We ran PET-OMAD-S (machine-learned potential) on rocksalt NaF and found that its GH is 31.29 GPa, its polycrystalline Young's modulus (Hill) is 76.53 GPa, its single-crystal elastic constant C11 is 97.92 GPa, its single-crystal elastic constant C12 is 20.11 GPa, its single-crystal elastic constant C44 is 27.04 GPa and its highest zone-center phonon frequency of the computed cell is 275.3 1/cm. When NaF (Fm-3m) is measured, the shear modulus is 31.4 GPa (298 K, ultrasonic pulse superposition), the Young's modulus is 76 GPa, the C11 is 97 GPa (NaCl type, single crystal, 300 K), the C12 is 24.2 GPa (cubic, single crystal, 298 K) and the C44 is 28 GPa (single crystal).
We ran GGA-PBEsol on Ga2AsN (space group P-4m2) and found that its cell volume per atom is 16 Å^3/atom.
We ran LDA on rock-salt BaO (space group Fm-3m) (at 1.5 GPa) and found that its isotropic Poisson ratio (VRH) is 0.305, its polycrystalline P-wave velocity is 4.834 km s⁻¹, its vt (polycrystal) is 2.560 km s⁻¹ and its Debye temperature from elastic wave velocities is 313.9 K. In experiments on BaO (rock salt, Fm-3m) at ambient pressure, the Poisson's ratio is 0.287 (296 K, adiabatic, Hill average of single-crystal constants, ultrasonic pulse), the longitudinal speed of sound is 4.489 km/s (280 K, adiabatic, Hill average of single-crystal constants, ultrasonic pulse), the transverse speed of sound is 2.43 km/s (polycrystal) and the Debye temperature is 291.6 K (298 K, from elastic constants, Hill average of single-crystal constants).
When tetragonal ordered BeSe₀.₅S₀.₅ (space group P4̄m2) is calculated with PET-MAD-S 1.6+D3(BJ) (machine-learned potential), the formation energy referenced to the F4̄3m phases of BeSe and BeS is 15.59 meV/atom.
We ran GFN1-xTB (tight binding) on B1 AgCl and found that its calculated smallest valence-to-conduction band gap at the same k-point is 3.131 eV. Experimentally, it has a smallest direct gap of 5.15 eV (single crystal, direct transition at zone centre).
When body-centered cubic Au is calculated with GGA-PBE, the cell volume per atom is 18 Å^3/atom. In experiments on Au (Fm-3m), the volume is 16.96 Å³/atom (diffraction).
We ran GGA-PBE on hexagonal ZnSe (at p = 1 GPa) and found that its effective mass of electrons is 0.10 mₑ. Measurements on ZnSe (F-43m) at ambient pressure find an electron mass of 0.17 m_e.
We ran SCAN on cubic Ba₄Se₃O (space group Pm3̄m) (remark: doubtful: it includes the strain energy of another functional's geometry) and found that its formation energy referenced to the Fm3̄m phases of BaO and BaSe is 209.2 meV/atom.
When CdTe (space group P63/mmc) is calculated with GGA-PBEsol, the cell volume per atom is 27 Å^3/atom. In the lab, CdTe (F-43m) shows a volume of 34.01 Å³/atom (diffraction).
When B2PSb (space group R3m) (+3% biaxial strain in the (0001) plane, other dimensions held) is calculated with rev-vdW-DF2, the E(ε) − E(0) is 24.60 meV/atom and the average in-plane normal stress (+ tensile, − compressive) is 8.110 GPa.
When MgInAlO4 (space group R3m) is calculated with GGA-PBEsol (remark: without LO-TO splitting), the top zone-centre optical mode is 703 1/cm.
When LaMg2Ge2 (space group P-3m1) is calculated with r²SCAN, the density of states N(E) averaged over approximately EF ± 0.2 eV is 0.539 states/eV per atom, the GH is 29.01 GPa, the polycrystalline Young's modulus (Hill) is 74.51 GPa, the single-crystal elastic constant C11 is 95.36 GPa, the single-crystal elastic constant C12 is 40.33 GPa and the single-crystal elastic constant C13 is 39.59 GPa.
When trigonal ScYAlN₃ (space group P3m1) is calculated with r²SCAN, the formation enthalpy is -1.7 eV per atom.
When CuPt (space group P4/mmm) is calculated with MEAM (force field) (remark: doubtful: the cell and its end members may not have kept one structure), the enthalpy of mixing ΔH_mix with respect to pure Fm3̄m platinum and Fm3̄m copper is -173.0 meV/atom.
When A15 Nb₃Sb (-3.6% [001] uniaxial strain, lateral dimensions fixed) is calculated with PET-MAD-S 1.6 (machine-learned potential), the E(ε) − E(0) is 23.62 meV/atom and the σ_uniaxial (tensile > 0) is -11.97 GPa.
When BeCdSSe (space group P3m1) (-3.6% biaxial strain in the (0001) plane, other dimensions held) is calculated with PBEsol+D3(BJ), the E(ε) − E(0) is 24.56 meV/atom and the average in-plane normal stress (+ tensile, − compressive) is -5.765 GPa.
When ilmenite MgTiO₃ (at p = 2.5 GPa) is calculated with GGA-PBEsol (remark: without LO-TO splitting), the top zone-centre optical mode is 712 1/cm. In experiments on MgTiO3 (R-3) at ambient pressure, the highest zone-centre phonon is 714 cm⁻¹ (powder, 293 K, Raman spectroscopy).
When alpha-Li₃Sb is calculated with GGA-PBEsol (remark: without LO-TO splitting), the top zone-centre optical mode is 428 1/cm.
We ran GGA-PBE on HgF2 (space group Fm-3m) (at 3 GPa) and found that its cell volume per atom is 14 Å^3/atom. Experiment gives HgF2 (Fm-3m) at ambient pressure a volume of 14.17 Å³/atom (diffraction).
When Cd4Te3S (space group P-43m) is calculated with r²SCAN (remark: doubtful: it includes the strain energy of another functional's geometry), the formation energy referenced to the F4̄3m phases of CdTe and CdS is 27.22 meV/atom.
We ran r²SCAN on tetragonal LaCu₂Si₂ (space group I4/mmm) and found that its out-of-plane (c-axis) ρλ product is 14.87 10⁻¹⁶ Ω m².
We ran GGA-PBE on cubic NbWMo₂ (space group Fm3̄m) (remark: without LO-TO splitting) and found that its top zone-centre optical mode is 243 1/cm.
We ran LDA on half-Heusler YPtSb (at p = 2 GPa) and found that its cell volume per atom is 22 Å^3/atom. In the lab, YPtSb (F-43m) at ambient pressure shows a volume of 23.05 Å³/atom (diffraction).
We ran r²SCAN on tetragonal ZrRuPtSi₂ (space group I4̄m2) and found that its compression modulus is 207 GPa.